Simulation summary

Within DFT (PBEsol), GeO8Si2Zr (C2, no. 5) (remark: doubtful) is found to have a harmonic average of the effective mass of holes over crystal directions of 3.323 m₀.
Within rev-vdW-DF2, MgO2Pb (P4mm, no. 99) is found to have a harmonic average of the effective mass of holes over crystal directions of 1.355 m₀.
MgO2Zn (Cm, no. 8) (under biaxial strain of -0.5% in the (010) plane) was studied in DFT (PBEsol) (remark: doubtful), where its harmonic average of the effective mass of holes over crystal directions equals 0.897 m₀.
alpha-AgS2Sb (C2/c, no. 15) was studied in mBJ, where its harmonic average of the effective mass of holes over crystal directions equals 1.415 m₀.
CaGe6N8 (Imm2, no. 44) was studied in DFT (r2SCAN), where its harmonic average of the effective mass of holes over crystal directions equals 1.513 m₀.
Within r2SCAN+rVV10, HfSn3O8 (I-42m) (at 5 GPa) is found to have a harmonic average of the effective mass of holes over crystal directions of 1.518 m₀.
CuMnO2 (P-1, no. 2) (under biaxial strain of +1.5% in the (001) plane) was studied in DFT (PBEsol) (remark: doubtful), where its harmonic average of the effective mass of holes over crystal directions equals 2.811 m₀.
O8SiSn3 (P2, no. 3) (+3% strain along the [100] axis, no transverse cell relaxation) was studied in DFT (PBEsol) (remark: doubtful), where its harmonic average of the effective mass of holes over crystal directions equals 2.236 m₀.
Within mBJ, GeHf2O8Sn (Cmmm, no. 65) is found to have a harmonic average of the effective mass of holes over crystal directions of 2.148 m₀.
Within DFT (PBEsol), YGa2N3 (Immm) (remark: doubtful) is found to have a harmonic average of the effective mass of holes over crystal directions of 0.292 m₀.
Sr2HfSnO6 (Fm-3m) (at 4.5 GPa) was studied in DFT (r2SCAN) (remark: doubtful), where its harmonic average of the effective mass of holes over crystal directions equals 1.173 m₀.
BrHgN (P2_1/c, no. 14) (external pressure of 4 GPa) was studied in PW91, where its harmonic average of the effective mass of holes over crystal directions equals 0.396 m₀.
Within DFT (LDA), CuBS2 (I-42d) (+2.4% biaxial strain in the (001) plane) is found to have a harmonic average of the effective mass of holes over crystal directions of 0.617 m₀.
BaO6SrZr2 (Amm2, no. 38) (under biaxial strain of +0.8% in the (100) plane) was studied in DFT (PBE), where its harmonic average of the effective mass of holes over crystal directions equals 1.443 m₀, its energy relative to the unstrained structure equals 1.554 meV atom⁻¹ and its mean in-plane normal stress in the tension-positive convention equals 2.277 GPa.
Ga3InN4 (P-6m2, no. 187) (in the unit cell of InAl3N4) was studied in DFT (PBE), where its harmonic average of the effective mass of holes over crystal directions equals 0.613 m₀.
Within DFT (PBEsol), BaSrHf2O6 (P4/mmm) (+1.2% uniaxial strain along [110]) (remark: doubtful) is found to have a harmonic average of the effective mass of holes over crystal directions of 1.183 m₀.
Within DFT (r2SCAN), Bi2CaMg2 (P-3m1, no. 164) is found to have a harmonic average of the effective mass of holes over crystal directions of 0.155 m₀. Experimentally, it has a hole mass of 0.46 m_e (single crystal, density-of-states mass from room-temperature Seebeck and Hall data).
Within DFT (PBEsol), Mg6O7Zn (R-3m, no. 166) (+1% [11-20] uniaxial strain) is found to have a harmonic average of the effective mass of holes over crystal directions of 1.593 m₀, an energy relative to the unstrained structure of 0.812 meV atom⁻¹ and a uniaxial stress (+ tensile, − compressive) of 2.781 GPa.
Within DFT (PBE), FO2Ta (P4_2/mmc, no. 131) (external pressure of 1.5 GPa) (remark: doubtful) is found to have a harmonic average of the effective mass of holes over crystal directions of 2.165 m₀.
Within r2SCAN+rVV10, NaLuTi2O6 (Amm2) (at 2.5 GPa) is found to have a harmonic average of the effective mass of holes over crystal directions of 1.450 m₀.
BaCaHf2O6 (Pm, no. 6) was studied in DFT (LDA) (remark: doubtful), where its harmonic average of the effective mass of holes over crystal directions equals 1.712 m₀.
Within vdW-DF-cx, LiNaNbO6Ta (R3, no. 146) is found to have a harmonic average of the effective mass of holes over crystal directions of 2.314 m₀.
Within revTPSS, Cu2GaAlO4 (P-3m1) (+0.5% uniaxial strain along [11-20]) (remark: doubtful) is found to have a harmonic average of the effective mass of holes over crystal directions of 3.774 m₀.
monoclinic O2Zr (P2_1/c, no. 14) (under biaxial strain of -1.6% in the (010) plane) was studied in rev-vdW-DF2, where its harmonic average of the effective mass of holes over crystal directions equals 1.454 m₀.
Within DFT (r2SCAN), Ga4InN5 (R3m, no. 160) is found to have a harmonic average of the effective mass of holes over crystal directions of 0.439 m₀.
ClSbSr2 (P3m1, no. 156) was studied in DFT (PBE) (remark: doubtful), where its harmonic average of the effective mass of holes over crystal directions equals 0.930 m₀.
Within DFT (PBEsol), Ga2AlN3 (Cm) (+4.5% biaxial strain in the (100) plane) is found to have a harmonic average of the effective mass of holes over crystal directions of 0.451 m₀, an energy relative to the unstrained structure of 47.20 meV atom⁻¹ and a mean in-plane normal stress in the tension-positive convention of 14.59 GPa.
Within revPBE+D3(BJ), MgGeO3 (C2/m) (+2% biaxial strain in the (001) plane) is found to have a harmonic average of the effective mass of holes over crystal directions of 3.175 m₀.
Within DFT (PBEsol), InGa2Al3P6 (Cm) is found to have a harmonic average of the effective mass of holes over crystal directions of 0.280 m₀.
Within revPBE, calcite-type BO3Sc is found to have a harmonic average of the effective mass of holes over crystal directions of 1.775 m₀.
Within DFT (LDA), YTlBr4 (Cmmm) is found to have a harmonic average of the effective mass of holes over crystal directions of 0.529 m₀.
Within mBJ, Cd4ZnSe5 (I-4m2) is found to have a harmonic average of the effective mass of holes over crystal directions of 0.413 m₀.